Calculated properties

Task: estimate the PET-OMAD-S (machine-learned potential) result for Na2MgSnTe4 (space group #10) (remark: without LO-TO splitting).
Answer: highest optical phonon frequency at Γ 215 1/cm

Task: estimate the DFT-PBEsol result for Lu2Hf2O5Se2 (space group #139) (remark: without LO-TO splitting).
Answer: highest optical phonon frequency at Γ 846 1/cm

Task: estimate the DFT-PBEsol result for LiLa2AuO2S2 (space group P-4m2) (remark: without LO-TO splitting).
Answer: highest optical phonon frequency at Γ 460 1/cm

Task: estimate the rVV10 result for zirconium disulphide (space group #166) ((0001) plane strained biaxially by -1%) (remark: without LO-TO splitting).
Answer: highest optical phonon frequency at Γ 339 1/cm
Experiment gives unstrained ZrS2 (P-3m1) a highest zone-centre phonon of 335 cm⁻¹ (Raman at room temperature).

Q: What does SevenNet-0 (machine-learned potential) give for Pb2HgSSe2 (space group P3m1) (remark: without LO-TO splitting)?
A: The highest optical phonon frequency at Γ is 214 1/cm.

Q: What does DFT-PBEsol give for Cd5Ag (space group #187) (remark: without LO-TO splitting)?
A: The highest optical phonon frequency at Γ is 161 1/cm.

Q: What does DFT-r2SCAN give for Ti2Pt2TlSb (space group I-42d) (remark: without LO-TO splitting)?
A: The highest optical phonon frequency at Γ is 256 1/cm.

Q: What does DFT-PBEsol give for ZnTiN2 (space group I-42d) (+3.38% shear strain between [001] and [100]) (remark: without LO-TO splitting)?
A: The highest optical phonon frequency at Γ is 758 1/cm.

Task: estimate the DFT-PBEsol result for AgGa3As2Se2 (space group #115) (remark: without LO-TO splitting).
Answer: highest optical phonon frequency at Γ 269 1/cm

Q: What does DFT-r2SCAN give for Cs2AuCl (space group #63) (remark: without LO-TO splitting)?
A: The highest optical phonon frequency at Γ is 131 1/cm.

Task: estimate the DFT-PBEsol result for defect chalcopyrite CdIn2Te4 (space group I-4) (at 4 GPa) (remark: without LO-TO splitting).
Answer: highest optical phonon frequency at Γ 194 1/cm
In the lab, CdIn2Te4 (I-42m) at ambient pressure shows a highest zone-centre phonon of 169 cm⁻¹ (infrared reflectivity).

Task: estimate the DFT-PBEsol result for strontium zincate (space group #62) (pressurized to 12 GPa) (remark: without LO-TO splitting).
Answer: highest optical phonon frequency at Γ 617 1/cm

Q: What does DFT-PBEsol give for BaSr2Tl3S3Cl3 (space group Cm) (remark: without LO-TO splitting)?
A: The highest optical phonon frequency at Γ is 218 1/cm.

Task: estimate the DFT-PBEsol result for Ti4Pt4In2BiSb (space group #82) (remark: without LO-TO splitting).
Answer: highest optical phonon frequency at Γ 258 1/cm

Q: What does PET-OMat-S (machine-learned potential) give for Li2WOF5 (space group #8) (remark: without LO-TO splitting)?
A: The highest optical phonon frequency at Γ is 882 1/cm.

Q: What does PET-OMat-S (machine-learned potential) give for Ba2Ir2CuRhB4 (space group #21) (remark: without LO-TO splitting)?
A: The highest optical phonon frequency at Γ is 616 1/cm.